DFT results

crystal	symmetry	system	method	remark	total magnetic moment per atom [μB per atom]	measured
orthorhombic FeSe (iron selenide)	#67	+3% uniaxial strain parallel to [010]	r2SCAN+rVV10	-	0.00	-
tetragonal Ba2RuSnO6	#123	-	r²SCAN	-	0.23	-
MgMn4S6	R-3	-1.2% biaxial strain in the (0001) plane	GGA-PBE	-	0.03	-
rhombohedral Co3Sn2S2	#166	under biaxial strain of +1% in the (0001) plane	GGA-PBE	-	0.14	unstrained Co3Sn2S2 (shandite, R-3m): saturation moment per atom = 0.12 μB (single crystal, 5 K, VSM hysteresis loop with fit)
tetragonal Co6PtPd	#123	constrained to the Co6PtNi lattice	GGA-PBEsol	-	1.32	-
rhombohedral MnTi2SnO6	#146	under biaxial strain of +2% in the (0001) plane	r²SCAN	-	0.50	-
tetragonal Fe4STe3	#107	P = 6 GPa	r2SCAN+rVV10	-	1.09	-
hexagonal YFe3Sn2	#189	-	GGA-PBE	-	0.94	-
tetragonal BaMn2As2 (barium manganese arsenide)	#139	-	GGA-PBEsol	not the ground state	0.70	-
rhombohedral TiCrO3	#148	-	GGA-PBEsol	-	0.44	-
monoclinic LiV2O4	#11	-4.5% uniaxial strain parallel to [001]	r²SCAN	-	0.43	-
hexagonal HfMnGe	#189	+1.5% uniaxial strain parallel to [0001]	r²SCAN	-	0.89	-
L10 NiFe	#123	-	DFT-LDA	-	1.55	Fe0.5Ni0.5 (alloy, Fm-3m): saturation moment per atom = 1.56 μB (single crystal, 300 K, disordered, volume magnetization)
tetragonal La4310	-	under biaxial strain of -0.8% in the (001) plane	GGA-PBEsol	doubtful	0.01	-
VMoSe4	P-6m2	at 6 GPa	rev-vdW-DF2	-	0.12	-
hexagonal VSeTe	#187	ordered P-6m2 structure with 30% unlike-atom pairs	DFT-LDA	-	0.14	-
rhombohedral MnFeBr6	#146	-	rev-vdW-DF2	-	0.12	-
cubic MgTi2O4	-	+2% equibiaxial strain in (001), other strain components zero	r²SCAN	-	0.28	-
VOCl	Pmmn	+2.25% biaxial strain in the (001) plane	HSE06+D3(BJ)	-	0.67	-
cubic Pb2FeTaO6 (lead iron tantalate)	#225	+1% uniaxial strain parallel to [111]	r2SCAN0	not the ground state	0.50	-
TaVNb2S8	-	sheet, ε_biax = +1.2% in plane	GGA-PBE	-	0.15	-
orthorhombic Mo12NiAl3	#47	-	GGA-PBE	-	0.00	-
cubic IrCoNiAl	#216	-	GGA-PBE	-	0.55	-
monoclinic Sr2MnAlF9	#4	-	r²SCAN	-	0.39	-
monoclinic Ni2Cl3Br	#12	-	r²SCAN	-	0.67	-
monoclinic CsK7Fe2O6	#12	-	r²SCAN	-	0.50	-
TiTaCo6	P4/mmm	+4.5% biaxial strain in the (100) plane, other dimensions held	DFT-LDA	-	0.55	-
LiCuO2	R-3m	-	GGA-PBE	not the ground state	0.50	-
hexagonal CrWN2	#187	-	GGA-PBE	-	0.19	-
monoclinic TiV2NbO8	#6	-1.5% uniaxial strain parallel to [001]	GGA-PBEsol	-	0.21	-
elpasolite Rb2KVF6	-	-	GGA-PBEsol	-	0.20	-
rhombohedral Ag2CdMnCl6	#146	-	GGA-PBE	-	0.50	-